Calculated properties

Crystal; Space group; Case; Theory; Remark; Result; experiment
TlBiS2; #166; -; DFT (r2SCAN); -; mean atomic volume 27.3 Å³/atom; volume 26.59 Å³/atom (295 K, diffraction)
CrSi; P213; -; DFT (r2SCAN); the magnetic order is undecided; "maximum magnetic moment on an individual atom 2.05 μ_B; magnetization 0.28 T; abs((N_↑ − N_↓)/(N_↑ + N_↓)) at EF 6 %; lowest energy among non-FM spin configurations, referenced to FM -20 meV per magnetic atom"; -
NaSrAs; #189; -; DFT (r2SCAN); -; ΔHf -1.07 eV/atom; -
Cd2ZnSe3; Imm2; (010) surface; r²SCAN+rVV10; -; surface energy σ 0.49 J/m^2; -
ScNi2B2C; #139; -; DFT (r2SCAN); -; "bandwidth of hyperbolic dispersion 0.00 eV; CIELAB chroma 4; CIE 1976 lightness (L*) 76; a* 3; b* (yellowness/blueness) 4; plasma energy (minimum over polarisation directions) 4.56 eV"; -
V3Co; #223; -; DFT (r2SCAN); -; theoretical band gap 0.00 eV; -
Ag2In2SeS3; #5; -; strained cells' stresses (r²SCAN+rVV10); -; longitudinal elastic constant supplied to AMSET 75 GPa; -
SrCu2O2; I41/amd; temperature: 300; Boltzmann equation in PBEsol; -; "average lattice thermal conductivity at 300 K from the Boltzmann transport equation (PBEsol) 2.01 W/(m K); lattice thermal conductivity along the least conductive direction at 300 K (BTE, PBEsol) 1.89 W/(m K); PBEsol-BTE phonon thermal conductivity anisotropy factor (maximum/minimum) at T = 300 K 1.19; average fractional linewidth Γ/ω at T = 300 K from the phonon BTE with PBEsol force constants 6.50 %; relative contribution of phonon coherences to the lattice thermal conductivity at 300 K (BTE, PBEsol) 17.00 %"; -
delta′-SrSiO3; #14; -; Boltzmann equation in r²SCAN; -; "wave-like tunneling fraction of the lattice thermal conductivity at 300 K from the Boltzmann transport equation with r2SCAN 18.17 %; r2SCAN anisotropy ratio (max/min) of the lattice thermal conductivity κL at 300 K 1.32; smallest principal value of the lattice thermal conductivity tensor at 300 K calculated with the r²SCAN functional 1.90 W/(m K); average frequency-normalised phonon broadening at 300 K at the r2SCAN level 2.4 %; isotropic average of the lattice thermal conductivity tensor at 300 K (Boltzmann transport, r2SCAN meta-GGA) 2.21 W/(m K)"; -
BaLu2Te4; #62; -; r²SCAN+rVV10; -; "density ρ 6.98 g/cm^3; decomposition energy ΔEd (compound minus competing phases) -43 meV per atom; cohesive energy 4.81 eV/atom"; -
wurtzite-stannite Cu2ZnSiSe4; -; -; an optimally tuned hybrid (PBE-based); -; "tuned fraction of short-range exact exchange 26.2 %; second central moment of the Wannier function used in the tuning procedure 4.00 Å²"; -
Y3GaO6; #36; -; r²SCAN+rVV10; -; "maximum thickness-mode coupling k_t² for longitudinal bulk acoustic waves 0.3 %; d33,max 2.36 pC/N; e33,max 0.28 C m⁻²; maximum effective transverse piezoelectric coefficient e31,f 0.37 C m⁻²; largest g33 over all crystal orientations 20.0 mV m/N; highest thin-film figure of merit for energy harvesting (e31,f²/ε) 1.2 GPa"; -
Hf6C5N; #12; -; DFT (r2SCAN); -; "density ρ 12.83 g/cm^3; decomposition energy ΔEd (compound minus competing phases) -2 meV per atom; cohesive energy 8.02 eV/atom; Fermi-level density of states 0.13 per eV per atom"; -
PrNdSb4; #12; wavelength: 633, thickness: 10; r²SCAN, for the best-conducting or the mean polarisation; above a zero of ε1 at 2.06 eV that is too damped to count; Epl of the lowest plasmon mode (best-conducting or average polarization) 15.19 eV; -
NbMoAl6; P4/mmm; -; DFT (r2SCAN); -; "density ρ 4.74 g/cm^3; decomposition energy ΔEd (compound minus competing phases) 20 meV per atom; cohesive energy 4.60 eV/atom; Fermi-level density of states 0.11 per eV per atom"; -
GaAlSb2; #115; -; r²SCAN+rVV10; -; mean atomic volume 28.8 Å³/atom; -
sulvanite-type Cu3TaSe4; -; -; r²SCAN+rVV10; -; "density ρ 6.45 g/cm^3; decomposition energy ΔEd (compound minus competing phases) -67 meV per atom; cohesive energy 4.51 eV/atom"; -
(210) Co2FeGa surface; #225; -; DFT (r2SCAN); -; work function φ 4.28 eV; -
hcp Zn; P63/mmc; -; DFT (r2SCAN); -; "density ρ 7.57 g/cm^3; decomposition energy ΔEd (compound minus competing phases) 0 meV per atom; cohesive energy 1.47 eV/atom; Fermi-level density of states 0.18 per eV per atom"; density 7.1 g/cm³ (hexagonal), cohesive energy 1.35 eV per atom (hcp)
Zn2Ge3O8; P4332; wavelength: 248, thickness: 2000, diameter: 80, bias: 5, gap: HSE06, bands: semilocal, electron mobility: 70; a photodiode's simulation (drift-diffusion from r²SCAN and HSE06, with an input set by hand); with an input set by hand; "photodiode 3 dB bandwidth 5.52 GHz; quantum efficiency at a wavelength of 248 nm 100 %; efficiency-bandwidth product 5.52 GHz; saturation current density J_sat 474.6 A/cm²"; -
Sc4GeTe3; #65; -; r²SCAN, intrinsic part, bands filled at 300 K; -; "unconventional spin Hall conductivity (r²SCAN, spin polarisation along the spin flow) 13 ħ/e S/cm; spin Hall conductivity (r2SCAN) -18 ħ/e S/cm"; -
Cu2Al2SeS3; #5; -; r²SCANh; -; εs 7.7; -
ZrSeBr; #59; -; rev-vdW-DF2; -; ΔHf -1.42 eV/atom; -
Sc3SiSe2; #71; spin-orbit: if heavy; r²SCAN with the coupling to phonons; -; Sommerfeld coefficient γ (r2SCAN, SOC-corrected where applicable) 5.59 mJ/(mol K²); -